Calculated properties

formula, symmetry, system, method, remark, result, experimental value
Sn₃S₂Se, "P3̄m1, trigonal", -, r2SCAN, doubtful: it includes the strain energy of another functional's geometry, formation energy per atom -0.39 eV/atom, -
MgCdIn4O8, F-43m, -, PBEsol, -, calculated smallest valence-to-conduction band gap at the same k-point 1.451 eV, -
tetragonal barium titanate, "P4mm, tetragonal", at 4 GPa, PBEsol, without LO-TO splitting, maximum zone-center phonon frequency (no LO-TO splitting) 505 1/cm, "BaTiO3 (tetragonal perovskite, P4mm) at ambient pressure: highest zone-centre phonon 520 cm⁻¹ (powder, 300 K, Raman spectroscopy)"
ordered InP₀.₂₅As₀.₇₅, "Pmm2, orthorhombic", -, GFN1-xTB (tight binding), -, mean atomic volume 27.7 A^3/atom, -
ScSbSe₂Te, -, two-dimensional (2D) nanosheet, r2SCAN+D3(BJ), without LO-TO splitting, maximum zone-center phonon frequency (no LO-TO splitting) 262 1/cm, -
Ti₂HfN₃, "I4/mmm, tetragonal", -, PBE, -, density 8.387 g/cm3; average nearest-neighbor distance ⟨dNN⟩ 2.109 Å; lattice parameter a 3.088 Å; c 13.14 Å; average Ti-site bond length (6 nearest neighbors) 2.185 Å, -
lithium iodide (LiI), "P6₃/mmc, hexagonal", -, RPBE+D3, -, lowest q = 0 optical phonon frequency ν_opt (minus sign if imaginary) 53.59 1/cm; direction-averaged optical dielectric constant 4.081; orientationally averaged refractive index in the long-wavelength limit 2.020; birefringence n∥ − n⊥ relative to the optic axis -0.005, "LiI (NaCl type, Fm-3m): refractive index 1.955 (at 589 nm, 291 K); LiI (phase not stated): electronic permittivity 3.8 (from n squared)"
BaSnF6, R-3, +1.5% biaxial strain in the (0001) plane, PBE, doubtful: the cell may not be fully relaxed, directional harmonic mean hole mass ⟨1/mh*⟩⁻¹ 4.566 m0; elastic strain energy 2.031 meV/atom; average of the two in-plane principal stresses (tension taken as positive) 1.117 GPa, -